With r²SCAN, we obtain for VF3 (Pnma, orthorhombic) a cell volume per atom of 12.7 Å³ per atom. When VF3 (R-3c) is measured, the volume is 12.95 Å³/atom (diffraction).
With GGA-PBEsol, we obtain for a (10-10) film of Rb2AgRhCl6 (about 12 Å thick (on the ordered crystal's own axes), with K for the outermost Rb) an average nearest-neighbour interatomic distance of 2.544 Å, a distance between the outermost atomic planes of 9.753 Å and a dNN between a substituted site and the rest of the film of 3.101 Å.
With optB88-vdW, we obtain for ZnHgGeTe4 (C2, monoclinic) (remark: doubtful: it includes the strain energy of another functional's geometry) a mixing enthalpy with respect to I-4 Hg2GeTe4 and I-4 Zn2GeTe4 of 12.19 meV/atom.
With LDA, we obtain for a neutral Se vacancy (site 3 of 3) in Mo4S5Se3 (P3m1) (36-atom cell, from the pure elements) (remark: doubtful: it includes the strain energy of another functional's geometry) a formation energy E_f of 2.93 eV.
Calculations on an Y substitutional on Zr in a sheet of ZrPtSSe3 (1 in 6) with r²SCAN yield a lattice parameter a of 3.715 Å, a lattice parameter b of 6.179 Å, a distance between the outermost atomic planes of 3.290 Å, a mean dopant-site bond length (CN = 6) of 2.787 Å and a change in the in-plane area per atom of 0.592 %.
With HSE06, we obtain for a Pt substitutional on Ag in Ba5Ag (P4/mmm, tetragonal) (1 in 4) an average DOS within approximately ±0.4 eV of the Fermi level of 1.151 states/eV per atom.
With r²SCAN, we obtain for ordered Ta0.5Nb0.5Co3 (P4/mmm, tetragonal) an average DOS within approximately ±0.4 eV of the Fermi level of 0.845 states/eV per atom and a mixing enthalpy with respect to Pm-3m TaCo3 and Pm-3m NbCo3 of 0.231 meV/atom.
Calculations on Sr2ZnO2I2 (I4/mmm, tetragonal) with HISS+SOC yield a calculated bandgap energy of 3.77 eV.